First-principles data

ordered Al0.5In0.5O (space group I4mm, #107) was studied in OFR2, where its enthalpy of mixing ΔH_mix from the I4/mmm end members InO and AlO equals -29.31 meV per atom.
brownmillerite Ba2In2O5 (ε_[100] = +1.2%, uniaxial) was studied in HSE06 hybrid DFT, where its calculated minimum direct energy gap equals 2.141 eV. Experiment gives Ba2In2O5 (Ima2) an optical gap of 2.94 eV (at an unstated temperature, by diffuse reflectance spectroscopy, on a polycrystal).
Within EAM (force field), AuCuPd2 (space group P4/mmm, #123) is found to have an elastic constant C44 of 66.73 GPa, a Hill-averaged Poisson ratio of 0.391, a longitudinal sound speed in the polycrystalline material of 4.036 km s⁻¹, a transverse elastic wave velocity in the polycrystal of 1.706 km s⁻¹ and a θD from the mean sound velocity of 234.5 K.
Ni3P4Sr2 (space group P-4m2, #115) was studied in PET-OMat-S (machine-learned potential), where its E_form equals -0.74 eV/atom.
Within DFT (PBEsol), Mg3Rh2Cu (space group P4/mmm) is found to have a V/N of 14.7 Å3/atom.
Within HSE06 hybrid DFT, As2HgNa2Rb2 (space group R-3m, #166) is found to have a lowest zone-center optical phonon frequency (negative if imaginary) of 29.30 cm-1.
Within WC, full-Heusler Co2MnSn is found to have a DOS near EF (about ±0.2 eV) of 0.342 states/eV per atom, a mean Fermi velocity ⟨vF⟩ of 5.214 10⁵ m/s, a spin polarization ratio near the Fermi energy of 78.99 % and a highest spin moment of any atom of 3.149 μB. Experimentally, it has an ordered moment of 3.6 μB (L2_1, for Mn).
HfRh4SiZn2 (space group P4/mmm, #123) was studied in PET-MAD-S 1.6 (machine-learned potential), where its V/N equals 14.0 Å3/atom.
CSi3 (space group Pmmn) was studied in GFN1-xTB (tight binding), where its V/N equals 16.1 Å3/atom.
Within PBEsol+DMFT, Ta2TiC3 (space group Immm) is found to have a largest long-lived d-shell local moment in the paramagnetic state of 0.045 μB, a largest equal-time local magnetic moment of any d shell of 1.507 μB and a m*/m_band of 1.034.
ordered MgS0.25Se0.75 (space group Pm-3m, #221) (at a pressure of 9 GPa) was studied in HSE06 hybrid DFT, where its calculated minimum direct energy gap equals 3.010 eV.
As6PbSn5 (space group Cm, #8) (in the unit cell of Sn5GeAs6) was studied in r²SCAN+D3(BJ) (remark: doubtful: the gap is so narrow that the bands may be crossed or inverted), where its calculated Eg equals 0.09 eV.
ordered Mg0.25Cd0.5Hg0.25Te (space group I-42m, #121) was studied in DFT (PBEsol), where its B0 equals 40 GPa.
RhIn2 (space group P4/mmm) was studied in MS1, where its calculated Eg equals 0.00 eV.
ordered Ba0.5Sr0.5Au (space group P4/mmm, #123) was studied in PET-OMat-S (machine-learned potential), where its Hill shear modulus equals 13.32 GPa, its VRH-averaged elastic modulus E equals 35.29 GPa, its elastic constant C11 equals 53.71 GPa, its elastic constant C12 equals 22.88 GPa, its elastic constant C13 equals 23.39 GPa and its elastic constant C33 equals 54.43 GPa.
Within r2SCAN meta-GGA, CaClHS (space group P63mc, #186) is found to have a V/N of 23.9 Å3/atom.